## BaFeRhO6 (space group P312), at 1.5 GPa
r²SCAN-L results
remark: doubtful
atomic volume: 13.9 Å³/atom

## Mn2CoGe (space group P4/mmm)
DFT-HSE06 results
remark: doubtful: it relaxed to a cell whose proportions differ from the given one's by over 8%
atomic volume: 14.9 Å³/atom

## YAl2Ga6 (space group P6/mmm)
DFT-PBEsol results
atomic volume: 18.2 Å³/atom

## NbCu3Al2 (space group P63/mmc)
GAM results
atomic volume: 14.1 Å³/atom

## Ba8Sn3GeP8 (space group P1)
PET-OMat-S (machine-learned potential) results
atomic volume: 32.2 Å³/atom

## Sr2Si3 (space group Cmcm), -1.2% (001) biaxial strain
DFT-r2SCAN results
atomic volume: 24.3 Å³/atom

## C4Cl4S3 (space group P-1), under 2 GPa pressure
DFT (LDA) results
atomic volume: 17.0 Å³/atom
measured: C4Cl4S3 (P-1) at ambient pressure: volume = 21.18 Å³/atom (180 K, diffraction)

## Pd2Si (space group P-62m), +1% (10-10) biaxial strain
HISS results
atomic volume: 13.9 Å³/atom
measured: unstrained Pd2Si (P-62m): volume = 13.94 Å³/atom (diffraction)